{"compound": "BaCdSbF", "space_group": "P4/nmm", "system": "(100) surface, 7.0 Å film", "method": "r²SCAN+D3(BJ)", "ionisation energy [eV]": 3.35}
{"compound": "alpha-GeSe", "space_group": "Pnma", "system": "sheet, 1 layer", "method": "revPBE", "ionisation energy [eV]": 4.36, "experiment": "GeSe (orthorhombic (GeS-type, Pnma)): ionisation energy = 5.47 eV (photoemission)"}